PdSn [Pnma] by the RPA on the volume (on r2SCAN's orbitals) -> V$_{RPA}$ 18.92 A^3/atom [experiment: volume = 18.74 Å³/atom (diffraction)]
NiAs-type PtSb by the RPA on the volume (on r2SCAN's orbitals) -> V$_{RPA}$ 20.71 A^3/atom [experiment: volume = 20.10 Å³/atom (diffraction)]
Sc3SnB [Pm-3m] by the RPA on the volume (on r2SCAN's orbitals) -> V$_{RPA}$ 19.84 A^3/atom [experiment: volume = 19.10 Å³/atom (diffraction)]
tetragonal Nb$_3$Se$_2$ [I4/mmm] by the RPA on the volume (on r2SCAN's orbitals) -> V$_{RPA}$ 19.30 A^3/atom
orthorhombic CaCuPd [Imma] by the RPA on the volume (on r2SCAN's orbitals) -> V$_{RPA}$ 17.85 A^3/atom
cubic strontium [Fm$\bar{3}$m] by the RPA on the volume (on r2SCAN's orbitals) -> V$_{RPA}$ 54.48 A^3/atom [experiment: volume = 56.32 Å³/atom (diffraction)]